Crystal & Space group & System & observed & Method & Result \\
\hline
orthorhombic ZnSnN2 & Pna21 & - & - & SevenNet-0+D3(BJ) (machine-learned potential) & V/N 13.7 A^3/atom \\
PbS & Cmcm & at 6 GPa & PbS (phase not stated) at ambient pressure: band gap 0.41 eV (bulk crystal) & DFT (LDA) & calculated band gap 0.71 eV \\
V2Hf2CN3 & Cmmm, no. 65 & - & - & DFT (r2SCAN) & near-Fermi-level density of states (DOS, window half-width ≈ 0.2 eV) 0.479 states/eV per atom \\
CuAu3 & I4/mmm, no. 139 & - & CuAu3 (Pm-3m): volume 15.76 Å³/atom (diffraction) & rMS-RPBEl & V/N 15.9 A^3/atom \\